Formula & Space group & System & Functional & Remark & Result & expt. \\
\hline
LaMo$_2$Si$_2$C & P4/mmm, no. 123 & - & HSEsol & - & density of electronic states g(E) within roughly 0.4 eV on either side of the Fermi level 0.340 states/eV per atom & - \\
Cu$_3$Nb$_2$O$_8$ & P$\bar{1}$, no. 2 & scandium replacing copper (site 2 of 2), 8.33% Sc-doped & r2SCAN meta-GGA & not the ground state & M$_{tot}$ per cell 10 Bohr magnetons; max. atomic spin moment m$_s$ 0.676 Bohr magnetons & - \\
Pb6SSe4Te & P1 & neutral Li interstitial, 36-atom cell & HSE06 hybrid DFT & - & theoretical widest gap in the density of states around E$_F$ 0.539 eV; theoretical HOMO-LUMO gap 0.000 eV & - \\
Sc$_2$GeSe(10$\bar{1}$0) slab & R$\bar{3}$m, no. 166 & 4.4-Å-thick slab & DFT-LDA & - & density of electronic states g(E) within roughly 0.2 eV on either side of the Fermi level 0.752 states/eV per atom & - \\
Mg$_5$CdS$_6$ & - & film with its surfaces parallel to the (010) planes, t$_{film}$ ≈ 11 Å, surface ∥ parent {110}_cubic, outermost S → Se & HSE12s & - & ionization energy 5.2 eV & - \\
Ag$_2$HgGeSe$_2$Te$_2$(1 1 0) slab & Fmm2, no. 42 & 15.3-Å-thick slab & DFT-LDA & - & CBM depth below vacuum 4.8 eV & - \\
CoAu$_3$Cu$_2$Sn$_6$ & C2/m, no. 12 & - & PET-OMat-S (machine-learned potential) & - & modulus of rigidity (Hill average) 25.24 GPa; isotropic Young's modulus in the Voigt–Reuss–Hill (VRH) scheme 68.58 GPa; VRH Poisson's ratio 0.358; longitudinal wave speed c$_L$ in a polycrystal 3.415 km/s; polycrystalline shear wave velocity 1.604 km/s; Debye temperature derived from elastic moduli 194.8 K & - \\
Pt$_5$Cu$_7$ & C2/m, no. 12 & - & r2SCAN meta-GGA & - & lattice constant a 8.838 Å; lattice parameter b 8.136 Å; c 4.508 Å & - \\
ordered AgCl$_{0.5}$Br$_{0.5}$(1 0 0) slab & Fmm2, no. 42 & 16.8-Å-thick slab & N12-SX & - & theoretical bandgap energy 2.7 eV & - \\
K$_2$TaNbO$_6$ & Imm2, no. 44 & neutral oxygen vacancy defect (site 1 of 3), 30-atom cell, μ$_i$ = μ$_i$(pure element) & r2SCAN+D3(BJ) & doubtful: it includes the strain energy of another functional's geometry & E$_{form}$ 6.0 eV & - \\
AgAl3As2Se2 & P-4m2 & - & HSEsol & - & theoretical widest gap in the density of states around E$_F$ 1.979 eV; theoretical HOMO-LUMO gap 1.979 eV & - \\
Hg$_2$Zn$_2$STe$_3$ & Cm, no. 8 & neutral antisite zinc on the mercury sublattice (next to 2 S and 2 Te), 32-atom cell, μ$_i$ = μ$_i$(pure element) & optB88-vdW & doubtful: it includes the strain energy of another functional's geometry & E$_{form}$ -1.1 eV & - \\
CaMnF$_5$ & C2/c, no. 15 & tin replacing manganese, 1 in every 4 substituted & HISS & not the ground state & theoretical HOMO-LUMO gap 0.000 eV; M$_{tot}$ per cell 13 Bohr magnetons; max. atomic spin moment m$_s$ 3.931 Bohr magnetons & - \\
Nb$_2$W$_2$S$_5$Te$_3$ & P3m1, no. 156 & tantalum replacing niobium (site 2 of 2), 1 in every 6 substituted & r2SCAN+D3(BJ) & - & lattice constant a 3.370 Å; c 26.02 Å; average distance from the dopant site to its 3 nearest neighbors 2.409 Å; volume change per atom 0.022 % & - \\
SrMn$_2$SiGe & Cmcm, no. 63 & - & r2SCAN meta-GGA & - & volume per atom 20 Å³/atom & - \\
Ba$_3$GeO(1 0 0) slab & Pnma, no. 62 & 7.5-Å-thick slab & HSE06 hybrid DFT & doubtful: it includes the strain energy of another functional's geometry & surface energy γ 0.4 J m-2 & - \\
Ir$_4$Co$_2$Ru$_3$ & Immm, no. 71 & - & PET-OMat-S (machine-learned potential) & - & bulk modulus K 270 GPa & - \\
RuCo$_4$Al$_5$ & - & film with its surfaces parallel to the (101) planes, t$_{film}$ ≈ 11 Å, surface ∥ parent {510}_cubic, outermost Al → Ge & r2SCAN meta-GGA & - & density of electronic states g(E) within roughly 0.2 eV on either side of the Fermi level 0.386 states/eV per atom; spin polarization P close to the Fermi level 15.95 %; max. atomic spin moment m$_s$ 1.876 Bohr magnetons & - \\
ordered Ta$_2$W$_{0.5}$Mo$_{0.5}$(1 1 0) slab & P4/mmm, no. 123 & 9.1-Å-thick slab & HSE12s+SOC & - & workfunction 4.9 eV & - \\
PoSbI & C2/m, no. 12 & silicon replacing antimony, 1 in every 12 substituted & HSE06+D3(BJ) & - & theoretical widest gap in the density of states around E$_F$ 0.295 eV; theoretical HOMO-LUMO gap 0.000 eV & - \\
CuRh$_2$O$_4$ & Fd$\bar{3}$m, no. 227 & - & N12 & - & density of electronic states g(E) within roughly 0.4 eV on either side of the Fermi level 0.911 states/eV per atom; spin polarization P close to the Fermi level -18.58 %; max. atomic spin moment m$_s$ 0.220 Bohr magnetons & CuRh2O4 (I41/amd): ordered moment 0.56 μB (for Cu, reduced by quantum fluctuations, at 4 K, by neutron diffraction, on a powder) \\
Ca$_2$YAl$_9$ & R$\bar{3}$m, no. 166 & neutral antisite calcium on the aluminum sublattice (site 2 of 3), 48-atom supercell & DFT-LDA & - & density of electronic states g(E) within roughly 0.4 eV on either side of the Fermi level 0.430 states/eV per atom & - \\
ordered W$_{0.5}$Mo$_{0.5}$O$_2$ & P$\bar{6}$m2, no. 187 & at a (0001) biaxial strain of +2% & HSEsol & - & theoretical widest gap in the density of states around E$_F$ 0.490 eV; theoretical HOMO-LUMO gap 0.490 eV & - \\
ZrPtSe$_4$ & C2/m, no. 12 & neutral interstitial lithium atom, 36-atom cell, μ$_i$ = μ$_i$(pure element) & DFT-LDA & doubtful: it includes the strain energy of another functional's geometry & E$_{form}$ -1.7 eV & - \\